DFT results

Experimentally, MgSiO3 (enstatite, Pbca) has a Debye temperature of 734 K (298 K, from elastic constants). Within DFT (PBEsol), MgSiO3 (R3c) is found to have a Debye temperature (elastic) of 990.6 K. Within DFT-LDA, scandium aluminate (P2₁/m) (remark: without LO-TO splitting) is found to have a highest Γ-point phonon frequency of 813 1/cm. Ga2AsSb (R-3m) was studied in DFT (PBEsol), where its crystal density equals 6.686 g/cm³, its mean nearest-neighbour (NN) spacing equals 2.699 Å, its lattice parameter along the a axis equals 3.795 Å and its mean bond length between the Ga site and its 6 nearest neighbours equals 2.762 Å. As measured, unstrained Cu2ZnSiS4 (Pmn21) has a volume of 18.26 Å³/atom (296 K, diffraction). wurtz-kesterite copper zinc silicon sulfide (-1.5% isotropic strain within the (001) plane) was studied in DFT (PBEsol), where its atomic volume equals 17.3 Å³/atom.